Calculated properties

Task: estimate the MACE-MPA-0 (machine-learned potential) result for HfSiO4 in I41/amd (-0.5% biaxial strain in the (001) plane).
Answer: E_strain 0.682 meV atom⁻¹ and avg. in-plane stress (+ = tension) -2.013 GPa

Q: What does HSE06 give for ScGeIO6 in P312, #149 (remark: doubtful: the cell's symmetry or starting geometry may have kept it from a lower structure)?
A: The theoretical electronic band gap is 2.4 eV.

Q: What does r2SCAN give for KCuSe in P4/nmm, #129 (remark: doubtful)?
A: The harmonic average of the effective mass of holes over crystal directions is 0.504 m_e.

Task: estimate the r2SCAN result for ordered Hf2.5Ti1.5Ta3 in Pm, #6.
Answer: mean bond length between the Ta site and its 14 nearest neighbours 3.133 Å

Q: What does r2SCAN give for Ga2Al4Sb3As3 in P3m1, #156?
A: The volume is 26 Å3/atom.

Q: What does HSE06+D3 give for C4Cl4S3 in P-1 (+1.5% biaxial strain in the (001) plane, other dimensions held)?
A: The theoretical electronic band gap is 3.3 eV.

Q: What does r2SCAN give for Ca4Zr3O10 in I4/mmm, #139 (at 2 GPa)?
A: The volume is 14 Å3/atom.

Q: What does DD-RSH-CAM give for C6H2I4 in P21/c?
A: The theoretical direct band gap is 4.281 eV.

Q: What does SOGGA give for Mn2NiAl3 in P4/mmm, #123?
A: The E_form is -0.4 eV per atom.

Task: estimate the LDA result for Pd2NiSn in P4/mmm, #123.
Answer: volume 14 Å3/atom

Q: What does WC give for Sr3HfTiO7 in I4mm, #107?
A: The conduction-band effective mass is 0.65 m_e.

Q: What does PBEsol give for Li2PbF6 in P-31m?
A: The lowest zone-center optical phonon frequency (negative if imaginary) is 127.4 cm-1.

Q: What does PBEsol give for ordered Ga0.5In1.5NSb in Pm, #6 (+2.4% uniaxial strain along [001], other dimensions held)?
A: The σ (uniaxial, tension positive) is 1.889 GPa.

Q: What does r2SCANh give for C7H5NO5 in P-1, #2?
A: The theoretical direct band gap is 3.484 eV.

In the lab, BaSnO3 (cubic perovskite, Pm-3m) shows a smallest direct gap of 3.57 eV (single crystal, 300 K, STEM-EELS).
Q: What does DSH give for barium stannate in R-3m, #166?
A: The theoretical direct band gap is 5.539 eV.

Task: estimate the HSE06 result for PbHg4S5 in I4/mmm, #139.
Answer: theoretical electronic band gap 0.0 eV

Q: What does r2SCAN give for Nb4Au in Fmmm, #69 (-2.4% uniaxial strain along [001])?
A: The volume is 18 Å3/atom.

Q: What does HSE06 give for ordered W0.5Mo0.5N in P-6m2, #187 (on the lattice of NbMoN2)?
A: The near-Fermi-level density of states (DOS, window half-width ≈ 0.2 eV) is 0.440 states/eV per atom and the average v_F is 7.326 10⁵ m/s.

Q: What does HSE06+BSE give for RaCaScPO6 in F-43m, #216?
A: The ground-state direct-exciton binding energy is 0.770 eV, the E_opt (first bright exciton) is 4.735 eV and the n_BSE(589 nm) is 2.070.

Q: What does mBJ give for ordered GeSe0.5Te0.5 in Cm, #8 (+1.5% biaxial strain in the (001) plane)?
A: The theoretical direct band gap is 0.881 eV.

Task: estimate the r2SCAN result for Li2CdIn in F-43m, #216.
Answer: density 5.285 g/cm3, nearest-neighbor distance averaged over all atoms 2.908 Å, lattice constant a 6.717 Å and mean bond length between the Cd site and its 8 nearest neighbours 2.908 Å

Task: estimate the r2SCAN result for PtZn2Cu4 in R3m, #160.
Answer: theoretical electronic band gap 0.0 eV

Q: What does PET-OMat-S (machine-learned potential) give for antifluorite magnesium plumbide?
A: The lowest zone-center optical phonon frequency (negative if imaginary) is 160.4 cm-1.

Q: What does rVV10 give for VMo2Se2Te4 in P3m1, #156?
A: The E_form is -0.3 eV per atom.

Q: What does PBEsol give for VZnGa in P63/mmc (at 1.5 GPa)?
A: The volume is 14 Å3/atom.

Q: What does PET-OMat-S (machine-learned potential) give for La2FeCuGe2 in P-6m2, #187?
A: The C44 is 36.05 GPa, the Poisson's ratio ν_H in the Hill approximation is 0.286, the longitudinal sound velocity v_l (polycrystalline) is 4.099 km/s, the transverse sound velocity v_t of the polycrystalline aggregate is 2.246 km/s and the Debye temperature from elastic wave velocities is 265.5 K.

Task: estimate the LDA result for ScTe2 in Immm, #71.
Answer: near-Fermi-level density of states (DOS, window half-width ≈ 0.2 eV) 0.342 states/eV per atom

Q: What does LDA give for C20H12N4NiS8 in P-1, #2 (at 1 GPa)?
A: The net spin moment is 0.0 Bohr magnetons per atom.

Task: estimate the r2SCAN+D3(BJ)-ATM result for C10H8I2N2Pt in C2/c, #15 (at 2 GPa) (remark: doubtful).
Answer: conduction-band effective mass 2.50 m_e

Task: estimate the PBEsol result for ZnCdHg3S2Te3 in Pm (-0.5% biaxial strain in the (001) plane).
Answer: volume 29 Å3/atom

Task: estimate the r2SCAN result for ordered Ga0.875Al0.125P0.25Sb0.75 in R3m, #160.
Answer: volume 27 Å3/atom

Task: estimate the PBEsol result for Ir2CoZn in C2/m, #12 (spins 120° spiral).
Answer: nearest-neighbor distance averaged over all atoms 2.569 Å